DFT results

When ZnCdTe₂ (No. 156) is calculated with HSE06 hybrid DFT, the calculated minimum direct band gap is 1.544 eV.
We ran DFT-LDA on 1T-hafnium disulfide (No. 164) (biaxially strained by +3% in the (0001) plane) and found that its calculated minimum direct band gap is 1.516 eV.
When ZrGeO₄ (zirconium germanate) (No. 65) (at p = 3 GPa) is calculated with GW (G₀W₀@PBE), the calculated minimum direct band gap is 2.902 eV.
We ran HSE06@PBE on HgCs₂Se₂ (No. 55) and found that its calculated minimum direct band gap is 2.841 eV. Experiment gives it an optical gap of 3.0 eV (at an unstated temperature, by diffuse reflectance, on a powder).
We ran HSE06@PBE on YBiSbO4Br (I4/mmm) and found that its calculated minimum direct band gap is 2.579 eV.
When Al5P4As (Imm2) is calculated with PBE+D3(BJ), the calculated minimum direct band gap is 1.413 eV.
We ran DFT (PBEsol) on Al3PAs2 (Imm2) (on the lattice of Ga3PAs2) and found that its calculated minimum direct band gap is 1.435 eV.
We ran HSE06 hybrid DFT on ScLuY₂O₆ (No. 187) and found that its calculated minimum direct band gap is 4.984 eV.
When α-quartz GeO2 (P3121) is calculated with AM05, the calculated minimum direct band gap is 3.461 eV. As measured, it has a band gap of 6.6 eV (hexagonal, quartz type).
We ran optB88-vdW on corundum-type Ta₂Mg₄O₉ (No. 165) (biaxially strained by +2.4% in the (112̄0) plane) and found that its calculated minimum direct band gap is 4.346 eV.
When a sheet of Mo2SSe3 (+1.6% uniaxial strain along a shortest lattice vector) is calculated with DFT (PBEsol), the calculated minimum direct band gap is 1.551 eV.
We ran DFT (PBE) on Cd₃MgS₄ (No. 160) (uniaxial strain ∥ [0001]: +0.8%) and found that its calculated minimum direct band gap is 1.593 eV.
When akimotoite (MgSiO3) (R-3) is calculated with DFT (PBEsol), the calculated minimum direct band gap is 6.140 eV. In experiments on MgSiO3 (enstatite, Pbca), the band gap is 8.8 eV (300 K, normal-incidence specular reflectance).
We ran PBE+rVV10L on cubic perovskite lead zirconate and found that its calculated minimum direct band gap is 2.389 eV.
We ran GW (G₀W₀@PBE) on Al₂SrTe₄ (No. 97) and found that its calculated minimum direct band gap is 2.475 eV.
When Ge₂ZrSnO₆ (No. 160) (at p = 6 GPa) is calculated with HSE06@PBE, the calculated minimum direct band gap is 4.217 eV.